First-principles data

Within PBE, tetragonal WCrCN (space group I-4m2, #119) is found to have a total magnetic moment per atom of 0.48 μ_B/atom.
rhombohedral ZnMnSSe (space group R3m, #160) was studied in PBEsol (remark: not the ground state), where its total magnetic moment per atom equals 1.21 μ_B/atom.
hexagonal WC (space group P-6m2, #187) was studied in r2SCAN, where its cell volume per atom equals 10.4 Å^3/atom. Measurements on it find a volume of 10.32 Å³/atom (diffraction).
Within PET-MAD-S 1.6 (machine-learned potential), HgZnSe2 (space group P3m1) (P3m1 order with 38% unlike pairs) is found to have a formation energy per atom of -0.53 eV per atom.
Within PET-MAD-S 1.6 (machine-learned potential), orthorhombic Sr2Ti2O3Se3 (space group Cmmm, #65) (at 6 GPa) is found to have a cell volume per atom of 17.4 Å^3/atom.
rhombohedral Li2BiNbO6 (space group R-3, #148) (biaxially strained by -0.5% in the (0001) plane) was studied in HSE06@PBE, where its calculated E_gap equals 2.71 eV.
monoclinic LuScSi2O7 (space group C2, #5) was studied in MACE-MPA-0 (machine-learned potential) (remark: without LO-TO splitting), where its maximum zone-center phonon frequency (no LO-TO splitting) equals 1064 cm⁻¹.
tetragonal Ta2RuFe (space group P4/mmm, #123) was studied in r2SCAN (remark: doubtful: it includes the strain energy of another functional's geometry), where its formation energy per atom equals -0.25 eV per atom.